First-principles data

compound  space group  expt.  functional  remark  result
CsCl-type caesium iodide  Pm-3m  longitudinal speed of sound 2.212 km/s (CsCl structure, polycrystal, derived from elastic constants and density, VRH average), transverse speed of sound 1.276 km/s (CsCl type, 286 K, Hill average from single-crystal constants, ultrasonic pulse), Debye temperature 120 K (CsCl type, calorimetric)  BLYP  -  longitudinal elastic wave velocity 1.81 km s⁻¹; transverse acoustic velocity 0.959 km s⁻¹; Debye temperature θD 78.8 K
HoPt2  Fd-3m  a = 7.591 Å (powder X-ray diffraction)  LAK  -  lattice parameter a 7.704 Å
rock-salt magnesium monosulfide  -  zone-centre TO phonon 237 cm⁻¹ (NaCl type)  vdW-DF-cx  -  frequency of the q = 0 transverse optical mode 240 cm⁻¹
Sn₂SrSe₄  Fdd2  -  BEEF-vdW  it relaxed far from the starting structure  E_form -0.87 eV atom⁻¹